DFT results

Hf2Ge [I4/mcm, tetragonal], under biaxial strain of +0.8% in the (110) plane
functional: DFT (r2SCAN)
length of lattice vector a: 6.607 angstrom
cell parameter along the c axis: 5.337 angstrom
calculated density: 12.25 g/cm³
average nearest-neighbour interatomic distance: 2.777 angstrom
smallest first-neighbour distance of hafnium: 2.822 angstrom
longest Hf bond length in the first coordination shell: 3.554 angstrom
expt.: unstrained Hf2Ge (CuAl2 type, I4/mcm): a = 6.58, c = 5.37 Å

Co4Al3Si [P4/mmm], at 2.5 GPa
functional: DFT (PBEsol)
length of lattice vector a: 2.784 angstrom
cell parameter along the c axis: 11.26 angstrom
calculated density: 6.560 g/cm³
average nearest-neighbour interatomic distance: 2.396 angstrom
smallest first-neighbour distance of silicon: 2.355 angstrom
longest Si bond length in the first coordination shell: 2.355 angstrom

Ga2Al3InN6 [P1, triclinic]
functional: DFT (PBEsol)
length of lattice vector a: 5.525 angstrom
unit cell dimension b: 5.528 angstrom
cell parameter along the c axis: 5.533 angstrom
calculated density: 5.040 g/cm³
average nearest-neighbour interatomic distance: 1.917 angstrom

BaMgAg2V2O8 [P-3, trigonal]
functional: hybrid DFT (HSE06)
length of lattice vector a: 5.520 angstrom
cell parameter along the c axis: 7.260 angstrom
calculated density: 5.263 g/cm³
average nearest-neighbour interatomic distance: 1.904 angstrom
smallest first-neighbour distance of silver: 2.356 angstrom
longest Ag bond length in the first coordination shell: 2.435 angstrom

In4GaP3As2 [Cm]
functional: DFT (PBEsol)
length of lattice vector a: 21.56 angstrom
unit cell dimension b: 4.152 angstrom
cell parameter along the c axis: 5.881 angstrom
calculated density: 5.059 g/cm³
average nearest-neighbour interatomic distance: 2.491 angstrom
cell angle beta (conventional cell): 105.8 °

CrHfF6 [I4/mmm, tetragonal], non-spin-polarized
functional: DFT (r2SCAN)
length of lattice vector a: 5.626 angstrom
cell parameter along the c axis: 7.956 angstrom
calculated density: 4.543 g/cm³
average nearest-neighbour interatomic distance: 1.986 angstrom

Sc2Pd3Ag [P4mm, tetragonal]
functional: DFT (r2SCAN)
length of lattice vector a: 3.416 angstrom
cell parameter along the c axis: 8.895 angstrom
calculated density: 8.270 g/cm³
average nearest-neighbour interatomic distance: 2.786 angstrom
smallest first-neighbour distance of palladium: 2.731 angstrom
longest Pd bond length in the first coordination shell: 3.416 angstrom

Pb3HgTe4 [P-1], C2/m order
functional: DFT (PBEsol)
length of lattice vector a: 4.494 angstrom
unit cell dimension b: 7.681 angstrom
cell parameter along the c axis: 7.805 angstrom
calculated density: 8.692 g/cm³
average nearest-neighbour interatomic distance: 3.114 angstrom

TaTi2Se4Te2 [P3m1, trigonal], under biaxial strain of +1% in the (0001) plane
functional: r²SCAN+D3(BJ)
length of lattice vector a: 3.586 angstrom
cell parameter along the c axis: 20.05 angstrom
calculated density: 6.304 g/cm³
average nearest-neighbour interatomic distance: 2.658 angstrom
smallest first-neighbour distance of titanium: 2.593 angstrom
longest Ti bond length in the first coordination shell: 2.604 angstrom

BaAu3Ni2 [P6/mmm, hexagonal]
functional: DFT (r2SCAN)
length of lattice vector a: 5.678 angstrom
cell parameter along the c axis: 4.100 angstrom
calculated density: 12.27 g/cm³
average nearest-neighbour interatomic distance: 2.734 angstrom

TiSe3 [Cmcm, orthorhombic], under biaxial strain of -2.4% in the (010) plane
functional: r²SCAN+D3(BJ)
length of lattice vector a: 5.182 angstrom
unit cell dimension b: 18.70 angstrom
cell parameter along the c axis: 3.463 angstrom
calculated density: 5.636 g/cm³
average nearest-neighbour interatomic distance: 2.457 angstrom
smallest first-neighbour distance of selenium: 2.328 angstrom

TiNbCu4Al2 [P4/mmm, tetragonal], under biaxial strain of -1% in the (001) plane
functional: DFT (r2SCAN)
length of lattice vector a: 2.814 angstrom
cell parameter along the c axis: 27.46 angstrom
calculated density: 6.856 g/cm³
average nearest-neighbour interatomic distance: 2.577 angstrom
smallest first-neighbour distance of titanium: 2.706 angstrom
longest Ti bond length in the first coordination shell: 2.814 angstrom

HfTiV2N4 [Pmm2], -1.6% uniaxial strain along [001]
functional: DFT (r2SCAN)
length of lattice vector a: 3.044 angstrom
unit cell dimension b: 4.285 angstrom
cell parameter along the c axis: 5.910 angstrom
calculated density: 8.279 g/cm³
average nearest-neighbour interatomic distance: 2.078 angstrom
smallest first-neighbour distance of titanium: 2.052 angstrom

ScPt5In2 [I4/mmm, tetragonal], under biaxial strain of -0.75% in the (001) plane
functional: DFT (r2SCAN)
length of lattice vector a: 4.107 angstrom
cell parameter along the c axis: 15.78 angstrom
calculated density: 15.60 g/cm³
average nearest-neighbour interatomic distance: 2.813 angstrom
smallest first-neighbour distance of indium: 2.802 angstrom
longest In bond length in the first coordination shell: 2.907 angstrom

TiPdSi2 [P4/mmm, tetragonal], under biaxial strain of +1% in the (001) plane
functional: DFT (r2SCAN)
length of lattice vector a: 4.020 angstrom
cell parameter along the c axis: 3.509 angstrom
calculated density: 6.163 g/cm³
average nearest-neighbour interatomic distance: 2.668 angstrom
smallest first-neighbour distance of titanium: 2.668 angstrom
longest Ti bond length in the first coordination shell: 2.842 angstrom

Ti8FeCo3In4 [P1], at 4 GPa
functional: DFT (r2SCAN)
length of lattice vector a: 6.114 angstrom
unit cell dimension b: 6.352 angstrom
cell parameter along the c axis: 7.532 angstrom
calculated density: 6.918 g/cm³
average nearest-neighbour interatomic distance: 2.430 angstrom
smallest first-neighbour distance of indium: 2.662 angstrom

Ti2MnIr2PdAl2 [P-4m2], +0.8% biaxial strain in the (001) plane
functional: DFT (r2SCAN)
length of lattice vector a: 4.282 angstrom
cell parameter along the c axis: 6.104 angstrom
calculated density: 10.32 g/cm³
average nearest-neighbour interatomic distance: 2.605 angstrom
smallest first-neighbour distance of aluminum: 2.611 angstrom
longest Al bond length in the first coordination shell: 3.169 angstrom

GaAl4BP6 [Cm], +1% uniaxial strain along [010]
functional: DFT (r2SCAN)
length of lattice vector a: 19.54 angstrom
unit cell dimension b: 3.775 angstrom
cell parameter along the c axis: 6.179 angstrom
calculated density: 2.727 g/cm³
average nearest-neighbour interatomic distance: 2.240 angstrom
smallest first-neighbour distance of phosphorus: 1.992 angstrom

D022 Ni3Al
functional: DFT (r2SCAN)
length of lattice vector a: 3.621 angstrom
cell parameter along the c axis: 6.712 angstrom
calculated density: 7.665 g/cm³
average nearest-neighbour interatomic distance: 2.468 angstrom
expt.: Ni3Al (Pm-3m): density 7.5 g/cm³

NiPdIn2 [Pmm2, orthorhombic]
functional: DFT (r2SCAN)
length of lattice vector a: 3.214 angstrom
unit cell dimension b: 4.518 angstrom
cell parameter along the c axis: 13.49 angstrom
calculated density: 10.04 g/cm³
average nearest-neighbour interatomic distance: 2.724 angstrom
smallest first-neighbour distance of nickel: 2.667 angstrom

HfAsO4F [C2/m, monoclinic]
functional: hybrid DFT (HSE06)
length of lattice vector a: 8.796 angstrom
unit cell dimension b: 6.647 angstrom
cell parameter along the c axis: 6.419 angstrom
calculated density: 6.251 g/cm³
average nearest-neighbour interatomic distance: 1.781 angstrom
cell angle beta (conventional cell): 107.7 °

PbHg4S5 [I4/mmm], at 2 GPa
functional: DFT (r2SCAN)
length of lattice vector a: 3.969 angstrom
cell parameter along the c axis: 27.44 angstrom
calculated density: 8.990 g/cm³
average nearest-neighbour interatomic distance: 2.702 angstrom
smallest first-neighbour distance of sulfur: 2.664 angstrom
longest S bond length in the first coordination shell: 2.841 angstrom

Cu2SnTe3 [Imm2, orthorhombic], under biaxial strain of +1.5% in the (010) plane
functional: DFT (r2SCAN)
length of lattice vector a: 4.428 angstrom
unit cell dimension b: 12.85 angstrom
cell parameter along the c axis: 6.172 angstrom
calculated density: 5.944 g/cm³
average nearest-neighbour interatomic distance: 2.625 angstrom
smallest first-neighbour distance of copper: 2.588 angstrom
expt.: Cu2SnTe3 (Imm2): a = 4.274, b = 12.833 Å (powder XRD, on the paper's own axes); unstrained Cu2SnTe3 (phase not stated): density 6.31 g/cm³ (X-ray)

In4Bi [P-3m1]
functional: DFT (r2SCAN)
length of lattice vector a: 3.477 angstrom
cell parameter along the c axis: 13.35 angstrom
calculated density: 7.941 g/cm³
average nearest-neighbour interatomic distance: 3.313 angstrom
smallest first-neighbour distance of bismuth: 3.416 angstrom
longest Bi bond length in the first coordination shell: 3.477 angstrom